Simulation summary

We ran r²SCAN on a dilute Cu solute in TaMoC (P31m) and found that its Cu solution enthalpy is 1.40 eV, its enthalpy of dissolution per Cu atom at saturation is 1.40 eV, its Cu-induced volume change per dopant atom is -3.1 Å^3 and its ΔH_sol(saturation) − ΔH_sol(elemental reference) is 0.00 eV.
We ran r2SCANh on NaAcMg4Zn12N12 (P312) and found that its calculated band gap is 1.4 eV.
When INdS (#129) is calculated with r2SCAN+rVV10, the formation enthalpy is -2.0 eV/atom.
We ran r²SCAN on CoGe (#191) and found that its calculated band gap is 0.0 eV. In the lab, CoGe (P213) shows a band gap of 0 eV (metallic, no gap).
We ran G0W0 from r2SCAN (with r2SCAN's spin-orbit coupling added) on Al₄Cd₂S₇ (#35) and found that its calculated minimum direct band gap (G0W0+SOC) is 3.22 eV and its calculated difference between the direct and fundamental band gaps (G0W0+SOC) is 0.00 eV.
We ran r²SCAN on a (211) slab of Ca₂₃HfO₃₂Sn₄ (#38) (remark: perhaps lowered by a distortion) and found that its surface energy per unit area is 1.0 J m-2.
When ThFe3Co2 (P6/mmm) is calculated with r²SCAN, the G is 45 GPa and the modulus of elasticity in tension is 122 GPa.
We ran HSE on GeO₅Tm₂ (#62) and found that its formation enthalpy is -3.1 eV/atom.